Relaxed structures from a DFT study of interstitial Mo in ZnSe (F-43m)

They can include metastable forms and reference structures, such as a clean host or a free molecule. Learned potentials proposed many of the starting structures, and made any amorphous part.

A periodic cell (MoSe27Zn27, charge +3, net moment 3 μB), relaxed in DD-RSH-CAM:
55
Lattice="-8.4998 0 8.4998 0 8.4998 8.4998 -8.4998 8.4998 0" pbc="T T T"
Zn -0.001 0.003 0.002
Zn -2.801 2.801 0.009
Zn -5.71 5.71 0.024
Zn -2.791 0.021 2.794
Zn -5.653 2.847 2.85
Zn -0.009 2.799 2.802
Zn -8.479 5.71 2.792
Zn -2.846 5.654 2.848
Zn -5.704 8.489 2.799
Se -4.25 4.246 4.253
Se -7.071 7.068 4.253
Se -9.925 9.923 4.254
Zn -8.5 8.499 5.592
Zn -5.709 0.02 5.71
Zn -8.494 2.801 5.7
Zn -2.848 2.847 5.654
Zn -5.655 5.654 5.657
Zn -0.021 5.709 5.712
Zn -2.799 8.492 5.702
Zn -11.145 5.862 5.857
Zn -5.858 11.146 5.86
Se -7.072 4.24 7.074
Se -4.248 7.068 7.073
Se -12.749 9.923 7.076
Se -9.926 12.741 7.076
Se -9.808 7.174 7.195
Se -7.176 9.806 7.184
Zn -5.701 2.799 8.492
Zn -8.5 5.574 8.502
Zn -2.79 5.709 8.481
Zn -11.412 8.498 8.501
Zn -5.584 8.498 8.502
Zn -8.5 11.401 8.502
Se -7.191 7.178 9.809
Se -9.819 9.806 9.823
Se -9.927 4.241 9.931
Se -12.75 7.068 9.932
Se -15.587 9.909 9.915
Se -4.249 9.924 9.93
Se -7.073 12.741 9.93
Se -9.911 15.584 9.914
Se -12.737 12.743 10.031
Zn -5.856 5.862 11.148
Zn -11.142 11.146 11.142
Zn -8.499 8.498 11.414
Se -10.028 12.746 12.739
Se -9.928 7.068 12.753
Se -7.074 9.923 12.752
Se -12.75 10.022 12.751
Se -15.471 12.743 12.765
Mo -12.749 12.747 12.751
Se -12.747 15.467 12.754
Se -12.761 12.746 15.474
Se -9.912 9.909 15.59
Se -15.588 15.584 15.591

A periodic cell (MoSe27Zn27, charge +2, net moment 2 μB), relaxed in DD-RSH-CAM:
55
Lattice="-8.4998 0 8.4998 0 8.4998 8.4998 -8.4998 8.4998 0" pbc="T T T"
Zn -2.8 0.031 2.804
Zn -5.662 2.853 2.84
Zn -2.845 5.662 2.839
Zn -8.504 11.308 2.815
Se -7.076 7.071 4.243
Se -4.25 4.248 4.252
Se -9.918 9.922 4.262
Zn -8.502 8.488 5.612
Zn -5.699 0.031 5.7
Zn -2.842 2.849 5.662
Zn -5.663 5.662 5.659
Zn -0.012 5.697 5.697
Zn -11.186 5.872 5.809
Zn -5.867 11.162 5.838
Se -7.075 4.231 7.068
Se -4.241 7.072 7.069
Se -12.743 9.923 7.084
Se -9.919 12.743 7.084
Se -9.813 7.136 7.19
Se -7.158 9.795 7.189
Zn -8.503 0.005 8.498
Zn -8.484 5.571 8.518
Zn -2.805 5.696 8.493
Zn -11.395 8.487 8.498
Zn -5.59 8.474 8.524
Zn -14.187 11.31 8.502
Zn -8.496 11.382 8.504
Se -9.813 9.793 9.838
Se -9.935 4.231 9.927
Se -12.761 7.071 9.926
Se -7.136 7.114 9.863
Se -15.59 9.912 9.912
Se -4.249 9.933 9.921
Se -7.079 12.756 9.922
Se -9.917 15.592 9.913
Se -12.713 12.717 9.982
Zn -11.157 11.159 11.137
Zn -5.775 5.822 11.24
Zn -14.186 8.518 11.318
Zn -8.51 14.194 11.311
Zn -8.478 8.474 11.407
Se -12.754 10.027 12.746
Se -10.027 12.74 12.732
Mo -12.765 12.763 12.736
Se -9.933 7.073 12.758
Se -7.082 9.932 12.75
Se -15.527 12.717 12.788
Se -12.724 15.559 12.777
Zn -11.323 8.523 14.177
Zn -8.523 11.32 14.176
Se -12.768 12.742 15.472
Se -9.916 9.912 15.585
Se -15.589 15.592 15.583
Zn -11.324 11.321 16.978
Zn -14.192 14.194 16.99

A periodic cell (MoSe27Zn27, charge +1, net moment 1 μB), relaxed in DD-RSH-CAM:
55
Lattice="-8.4998 0 8.4998 0 8.4998 8.4998 -8.4998 8.4998 0" pbc="T T T"
Zn -2.812 0.017 2.817
Zn -5.665 2.844 2.836
Zn -2.842 5.676 2.842
Se -7.069 7.078 4.231
Se -4.25 4.247 4.253
Se -9.916 9.922 4.256
Zn -8.518 8.468 5.611
Zn -5.686 0.018 5.688
Zn -2.836 2.844 5.667
Zn -5.659 5.676 5.661
Zn -8.493 14.177 5.696
Zn -11.239 5.777 5.757
Zn -5.85 11.215 5.851
Se -7.067 4.24 7.071
Se -9.867 7.09 7.136
Se -4.226 7.076 7.072
Se -12.748 9.923 7.085
Se -9.911 12.737 7.091
Se -7.155 9.783 7.164
Zn -8.503 0.025 8.499
Zn -8.499 5.591 8.503
Zn -11.394 8.468 8.484
Zn -5.602 8.467 8.523
Zn -14.166 11.336 8.514
Zn -8.5 11.344 8.503
Zn -11.304 14.177 8.51
Zn -5.697 14.18 8.492
Se -9.841 9.784 9.846
Se -9.931 4.24 9.935
Se -12.773 7.077 9.932
Se -7.13 7.092 9.871
Se -15.588 9.931 9.914
Se -4.248 9.924 9.921
Se -7.087 12.739 9.914
Se -9.909 15.6 9.911
Se -12.705 12.723 9.959
Zn -5.76 5.773 11.246
Zn -11.149 11.218 11.154
Zn -14.168 8.553 11.334
Zn -16.989 11.335 11.337
Zn -8.507 14.181 11.306
Zn -8.48 8.467 11.396
Se -9.955 12.727 12.708
Se -9.929 7.076 12.774
Se -7.081 9.923 12.751
Se -12.751 10.043 12.752
Se -15.542 12.722 12.797
Mo -12.75 12.777 12.751
Se -12.749 15.592 12.753
Zn -11.334 8.553 14.166
Zn -8.512 11.337 14.166
Se -12.794 12.727 15.542
Se -9.915 9.934 15.586
Se -15.592 15.6 15.591
Zn -11.335 11.339 16.988

A periodic cell (MoSe27Zn27), relaxed in DD-RSH-CAM:
55
Lattice="-8.4998 0 8.4998 0 8.4998 8.4998 -8.4998 8.4998 0" pbc="T T T"
Zn -5.669 2.836 2.833
Se -7.08 7.073 4.238
Se -4.25 4.246 4.252
Se -9.919 9.915 4.251
Zn -8.503 8.489 5.63
Zn -2.832 2.836 5.669
Zn -5.668 5.672 5.668
Zn -11.251 5.757 5.752
Zn -5.766 11.24 5.769
Se -7.074 4.231 7.076
Se -9.871 7.103 7.131
Se -4.235 7.072 7.081
Se -7.123 9.848 7.131
Se -12.751 9.915 7.082
Se -9.914 12.745 7.087
Zn -8.504 0.025 8.499
Zn -8.498 5.611 8.504
Zn -11.372 8.489 8.498
Zn -5.623 8.488 8.508
Zn -14.152 11.337 8.522
Zn -8.499 11.354 8.502
Zn -11.318 14.167 8.519
Se -9.924 4.231 9.93
Se -12.764 7.073 9.923
Se -7.123 7.104 9.878
Se -9.871 9.849 9.877
Se -15.583 9.923 9.918
Se -4.244 9.915 9.925
Se -12.728 12.749 9.931
Se -7.085 12.747 9.918
Se -9.909 15.597 9.909
Zn -11.236 11.241 11.232
Zn -11.333 5.673 11.334
Zn -5.747 5.756 11.257
Zn -14.168 8.524 11.335
Zn -8.52 14.17 11.32
Zn -11.331 16.987 11.337
Zn -8.494 8.489 11.376
Zn -16.978 11.337 11.351
Se -12.752 9.936 12.748
Se -9.933 12.752 12.728
Se -9.919 7.072 12.766
Se -7.078 9.915 12.757
Se -15.568 12.749 12.775
Mo -12.751 12.763 12.751
Se -12.747 15.577 12.755
Zn -11.336 8.525 14.163
Zn -8.523 11.34 14.151
Zn -16.981 14.167 14.183
Zn -14.166 16.987 14.17
Se -9.921 9.925 15.581
Se -12.773 12.753 15.573
Se -15.592 15.598 15.593
Zn -11.349 11.34 16.981
Zn -14.183 14.171 16.984

A periodic cell (MoSe27Zn27, charge +4), relaxed in DD-RSH-CAM with forces of up to 0.22 eV/Å left:
55
Lattice="-8.4998 0 8.4998 0 8.4998 8.4998 -8.4998 8.4998 0" pbc="T T T"
Zn -2.597 0.313 2.6
Zn -5.659 2.895 2.844
Zn -2.834 5.631 2.836
Zn -5.702 8.418 2.803
Se -4.25 4.252 4.253
Se -7.088 7.021 4.251
Se -9.875 9.982 4.287
Zn -8.462 8.487 5.579
Zn -8.54 2.832 5.71
Zn -2.841 2.898 5.661
Zn -5.669 5.631 5.667
Zn -2.797 8.413 5.703
Zn -8.514 14.198 5.732
Zn -5.747 11.03 5.763
Zn -5.907 0.321 5.909
Zn -10.964 5.585 6.034
Se -7.101 4.245 7.095
Se -4.246 7.016 7.09
Se -12.716 9.986 7.129
Se -9.898 12.738 7.099
Se -9.835 7.214 7.169
Se -7.145 9.81 7.157
Zn -8.499 0.026 8.504
Zn -11.292 2.833 8.465
Zn -5.716 2.837 8.533
Zn -8.507 5.647 8.496
Zn -11.427 8.486 8.539
Zn -5.572 8.479 8.468
Zn -8.497 11.355 8.504
Zn -11.265 14.199 8.481
Zn -5.726 14.198 8.521
Se -7.169 7.206 9.831
Se -9.906 4.245 9.904
Se -12.752 7.022 9.917
Se -9.847 9.81 9.852
Se -15.569 9.893 9.932
Se -4.284 9.98 9.879
Se -7.095 12.741 9.907
Se -9.918 15.597 9.924
Se -12.661 12.729 10.076
Zn -6.054 5.555 10.949
Zn -11.243 11.028 11.25
Zn -8.472 2.832 11.286
Zn -8.482 14.196 11.275
Zn -8.534 8.479 11.426
Se -7.126 9.982 12.717
Se -10.074 12.733 12.667
Mo -12.755 13.161 12.746
Se -9.908 7.016 12.755
Se -12.746 9.857 12.755
Se -15.424 12.724 12.838
Se -12.737 15.398 12.762
Se -12.832 12.737 15.429
Se -9.93 9.889 15.574
Se -15.577 15.598 15.584

A periodic cell (MoSe27Zn27, charge +4, net moment 2 μB), relaxed in DD-RSH-CAM with forces of up to 0.23 eV/Å left:
55
Lattice="-8.4998 0 8.4998 0 8.4998 8.4998 -8.4998 8.4998 0" pbc="T T T"
Zn -5.697 5.707 0.014
Zn -8.499 8.498 0.002
Zn -2.789 0.027 2.79
Zn -5.664 2.859 2.837
Zn -8.489 5.707 2.805
Zn -2.84 5.678 2.842
Zn -5.697 8.499 2.807
Zn -8.503 11.294 2.813
Se -4.249 4.234 4.253
Se -7.072 7.069 4.252
Se -9.927 9.911 4.258
Zn -8.498 8.506 5.606
Zn -5.712 0.027 5.711
Zn -2.836 2.855 5.667
Zn -5.659 5.678 5.662
Zn -0.011 5.704 5.699
Zn -11.145 5.866 5.856
Zn -5.857 11.152 5.862
Se -7.068 4.221 7.073
Se -4.245 7.068 7.075
Se -12.746 9.911 7.073
Se -9.926 12.752 7.076
Se -9.805 7.166 7.199
Se -7.18 9.813 7.189
Zn -8.5 5.578 8.501
Zn -2.803 5.704 8.492
Zn -11.4 8.506 8.504
Zn -5.596 8.507 8.501
Zn -14.19 11.294 8.499
Zn -2.81 11.302 8.501
Zn -8.5 11.415 8.502
Se -7.195 7.169 9.805
Se -9.815 9.813 9.819
Se -9.929 4.221 9.934
Se -12.751 7.068 9.931
Se -15.586 9.901 9.915
Se -4.252 9.914 9.93
Se -7.073 12.754 9.93
Se -9.912 15.579 9.915
Se -12.743 12.732 10.025
Zn -5.864 5.847 11.139
Zn -11.139 11.152 11.145
Zn -8.501 8.507 11.401
Se -7.072 9.913 12.748
Se -10.023 12.739 12.748
Se -12.757 15.448 12.748
Se -9.926 7.069 12.755
Se -12.75 10.028 12.752
Se -15.478 12.732 12.759
Mo -12.749 12.767 12.753
Zn -11.304 8.504 14.196
Zn -8.5 11.301 14.191
Se -12.754 12.739 15.478
Se -9.911 9.902 15.591
Se -15.586 15.578 15.588

A periodic cell (MoSe27Zn27, charge +6), relaxed in DD-RSH-CAM with forces of up to 0.16 eV/Å left:
55
Lattice="-8.4998 0 8.4998 0 8.4998 8.4998 -8.4998 8.4998 0" pbc="T T T"
Zn -0.238 0.207 0.217
Zn -2.609 2.577 0.226
Zn -5.699 5.699 0.386
Zn -2.616 0.207 2.605
Zn -0.236 2.573 2.604
Zn -5.654 2.868 2.861
Zn -2.886 5.618 2.869
Zn -8.463 5.66 2.873
Zn -5.691 8.43 2.879
Se -4.27 4.236 4.258
Se -7.078 7.041 4.261
Se -9.917 9.883 4.322
Zn -2.881 2.862 5.643
Zn -10.946 5.7 5.638
Zn -5.691 10.935 5.646
Zn -5.686 0.415 5.654
Zn -8.477 2.868 5.677
Zn -5.675 5.641 5.662
Zn -0.419 5.702 5.668
Zn -8.456 8.429 5.654
Zn -2.901 8.44 5.672
Se -7.083 4.236 7.065
Se -4.274 7.045 7.061
Se -12.702 9.939 7.139
Se -7.142 9.869 7.127
Se -9.952 12.688 7.12
Se -9.886 7.12 7.15
Zn -2.89 5.665 8.447
Zn -5.659 8.441 8.439
Zn -5.701 2.863 8.457
Zn -8.467 5.618 8.452
Zn -11.318 8.518 8.524
Zn -8.529 11.307 8.507
Se -9.921 4.284 9.916
Se -7.167 7.133 9.859
Se -15.522 9.883 9.918
Se -9.934 9.928 9.903
Se -4.327 9.89 9.905
Se -12.721 12.689 9.883
Se -7.137 12.684 9.933
Se -9.925 15.489 9.912
Se -12.691 7.12 9.953
Zn -5.669 5.703 10.922
Zn -8.548 8.528 11.286
Zn -11.333 11.307 11.305
Se -9.976 7.134 12.666
Se -12.714 9.87 12.691
Se -7.162 9.948 12.672
Se -9.906 12.684 12.695
Se -15.519 12.816 12.819
Se -12.829 15.504 12.812
Mo -14.179 14.153 14.157
Se -9.934 9.89 15.503
Se -12.846 12.814 15.488
Se -15.529 15.504 15.505

A periodic cell (MoSe27Zn27, charge +5, net moment 1 μB), relaxed in DD-RSH-CAM with forces of up to 0.17 eV/Å left:
55
Lattice="-8.4998 0 8.4998 0 8.4998 8.4998 -8.4998 8.4998 0" pbc="T T T"
Zn -0.221 0.19 0.2
Zn -2.627 2.6 0.206
Zn -5.69 5.685 0.318
Zn -2.637 0.189 2.62
Zn -0.222 2.598 2.622
Zn -5.663 2.866 2.862
Zn -2.887 5.632 2.865
Zn -8.467 5.654 2.871
Zn -5.687 8.435 2.877
Se -4.265 4.235 4.256
Se -7.083 7.044 4.26
Se -9.92 9.885 4.313
Zn -11.013 5.689 5.647
Zn -5.681 0.346 5.655
Zn -8.48 2.863 5.666
Zn -2.878 2.86 5.653
Zn -5.676 5.642 5.661
Zn -0.353 5.686 5.66
Zn -8.46 8.438 5.659
Zn -2.897 8.445 5.662
Zn -5.684 11.008 5.652
Se -7.089 4.235 7.064
Se -4.269 7.047 7.061
Se -9.898 7.112 7.136
Se -12.714 9.935 7.13
Se -7.128 9.872 7.117
Se -9.943 12.694 7.114
Zn -2.888 5.656 8.449
Zn -5.666 8.441 8.441
Zn -5.693 2.863 8.455
Zn -8.47 5.632 8.453
Zn -11.325 8.516 8.524
Zn -8.517 11.308 8.509
Se -9.924 4.284 9.913
Se -12.709 7.112 9.949
Se -7.149 7.121 9.866
Se -15.53 9.889 9.918
Se -9.932 9.925 9.905
Se -4.323 9.893 9.903
Se -12.732 12.696 9.88
Se -7.126 12.694 9.937
Se -9.926 15.495 9.912
Zn -5.676 5.684 10.992
Zn -8.537 8.523 11.288
Zn -11.342 11.309 11.305
Se -9.962 7.121 12.68
Se -12.727 9.873 12.7
Se -7.146 9.941 12.684
Se -9.915 12.694 12.704
Se -15.536 12.791 12.792
Se -12.8 15.531 12.786
Mo -14.181 14.168 14.157
Se -9.934 9.891 15.51
Se -12.828 12.792 15.519
Se -15.557 15.531 15.528

A periodic cell (MoSe27Zn27, charge +4, net moment 4 μB), relaxed in DD-RSH-CAM:
55
Lattice="-8.4998 0 8.4998 0 8.4998 8.4998 -8.4998 8.4998 0" pbc="T T T"
Zn -0.013 2.792 2.803
Zn -2.855 5.665 2.834
Zn -5.712 8.49 2.791
Se -4.261 4.216 4.241
Se -7.082 7.052 4.235
Se -9.936 9.9 4.241
Zn -5.667 5.665 5.647
Zn -8.511 8.487 5.585
Zn -2.85 2.834 5.653
Zn -0.029 5.693 5.705
Zn -2.813 8.494 5.688
Zn -11.155 5.843 5.846
Zn -5.876 11.132 5.856
Se -7.08 4.216 7.061
Se -4.252 7.051 7.062
Se -12.762 9.901 7.065
Se -9.934 12.723 7.067
Se -9.822 7.153 7.182
Se -7.189 9.783 7.174
Zn -5.7 2.792 8.489
Zn -8.511 5.576 8.491
Zn -2.797 5.692 8.473
Zn -11.421 8.487 8.491
Zn -5.599 8.488 8.492
Zn -0.011 8.493 8.491
Zn -2.822 11.295 8.492
Zn -8.511 11.382 8.491
Zn -5.726 14.193 8.509
Se -7.199 7.156 9.801
Se -9.83 9.783 9.811
Se -9.94 4.216 9.923
Se -12.768 7.051 9.92
Se -15.599 9.897 9.902
Se -4.257 9.9 9.919
Se -7.087 12.724 9.916
Se -9.92 15.571 9.9
Se -12.744 12.728 10.018
Zn -5.866 5.843 11.136
Zn -11.145 11.132 11.126
Zn -2.806 8.497 11.288
Zn -5.673 11.335 11.328
Zn -8.493 14.194 11.277
Zn -8.51 8.488 11.399
Se -9.939 7.051 12.749
Se -7.084 9.9 12.743
Se -12.762 10.008 12.74
Mo -12.761 12.726 12.741
Se -10.036 12.731 12.726
Se -12.758 15.448 12.743
Se -15.483 12.728 12.757
Zn -5.715 8.497 14.195
Zn -8.51 11.295 14.179
Se -12.776 12.731 15.465
Se -9.922 9.897 15.58
Se -15.601 15.571 15.582

A periodic cell (MoSe27Zn27, charge +6, net moment 2 μB), relaxed in DD-RSH-CAM with forces of up to 0.16 eV/Å left:
55
Lattice="-8.4998 0 8.4998 0 8.4998 8.4998 -8.4998 8.4998 0" pbc="T T T"
Zn -5.729 5.713 0.036
Zn -2.576 0.339 2.578
Zn -5.665 2.905 2.833
Zn -8.467 5.71 2.775
Zn -2.834 5.663 2.838
Zn -5.705 8.421 2.8
Se -4.249 4.24 4.253
Se -7.085 7.018 4.256
Se -9.878 9.993 4.287
Zn -8.444 8.52 5.561
Zn -8.524 2.816 5.736
Zn -2.833 2.906 5.674
Zn -5.665 5.663 5.668
Zn -0.026 5.705 5.723
Zn -2.796 8.428 5.703
Zn -5.749 10.985 5.748
Zn -5.93 0.346 5.926
Zn -10.859 5.498 6.132
Se -7.118 4.268 7.121
Se -4.248 7.018 7.086
Se -12.722 9.998 7.126
Se -9.903 12.75 7.095
Se -9.849 7.269 7.154
Se -7.153 9.815 7.174
Zn -11.262 2.816 8.478
Zn -5.733 2.811 8.524
Zn -2.774 5.705 8.473
Zn -8.502 5.772 8.501
Zn -5.547 8.508 8.46
Zn -8.5 11.385 8.501
Zn -8.499 16.98 8.502
Zn -11.449 8.518 8.552
Se -9.835 9.815 9.841
Se -9.88 4.267 9.886
Se -12.747 7.019 9.919
Se -7.142 7.251 9.859
Se -15.58 9.872 9.923
Se -4.276 10 9.876
Se -7.092 12.749 9.909
Se -9.937 15.574 9.941
Se -12.672 12.723 10.104
Zn -6.16 5.435 10.843
Zn -11.262 10.984 11.246
Zn -8.485 2.804 11.273
Zn -8.546 8.511 11.445
Se -7.129 10.001 12.72
Se -10.112 12.723 12.679
Se -9.914 7.019 12.751
Se -12.75 9.829 12.752
Se -15.397 12.715 12.829
Mo -12.744 13.095 12.76
Se -12.752 15.343 12.754
Se -12.818 12.73 15.389
Se -9.918 9.871 15.582
Se -15.56 15.575 15.562

A periodic cell (MoSe27Zn27, charge +2, net moment 4 μB), relaxed in DD-RSH-CAM:
55
Lattice="-8.4998 0 8.4998 0 8.4998 8.4998 -8.4998 8.4998 0" pbc="T T T"
Zn -2.79 0.151 2.792
Zn -5.673 2.874 2.831
Zn -2.825 5.631 2.829
Zn -5.706 8.364 2.798
Se -4.25 4.248 4.253
Se -7.121 7.008 4.261
Se -9.875 9.986 4.263
Zn -8.504 8.496 5.599
Zn -5.711 0.151 5.71
Zn -2.829 2.873 5.672
Zn -5.675 5.631 5.675
Zn -11.256 5.975 5.75
Zn -2.792 8.362 5.709
Zn -5.764 11.033 5.77
Se -7.094 4.218 7.093
Se -4.258 7.006 7.122
Se -12.738 9.986 7.124
Se -9.904 12.764 7.095
Se -9.837 7.157 7.166
Se -7.158 9.813 7.165
Zn -8.499 0.007 8.502
Zn -8.501 5.599 8.501
Zn -11.405 8.495 8.497
Zn -5.593 8.495 8.506
Zn -8.5 11.381 8.502
Zn -11.289 14.175 8.545
Zn -14.201 11.334 8.555
Se -7.163 7.16 9.837
Se -9.838 9.813 9.842
Se -9.905 4.218 9.912
Se -12.74 7.008 9.884
Se -15.561 9.868 9.938
Se -4.261 9.987 9.88
Se -7.094 12.766 9.91
Se -9.935 15.627 9.935
Se -12.733 12.741 10.051
Zn -11.238 11.033 11.233
Zn -5.747 5.97 11.25
Zn -16.941 11.333 11.302
Zn -8.547 14.178 11.291
Zn -8.496 8.495 11.407
Se -9.876 7.006 12.745
Se -7.125 9.988 12.742
Se -10.053 12.744 12.736
Se -12.752 15.768 12.749
Se -12.747 9.738 12.755
Se -15.445 12.741 12.77
Mo -12.749 12.729 12.752
Zn -8.561 11.335 14.2
Zn -16.951 14.176 14.213
Se -12.764 12.744 15.454
Se -9.936 9.869 15.568
Se -15.564 15.627 15.569
Zn -11.3 11.336 16.947
Zn -14.21 14.177 16.959
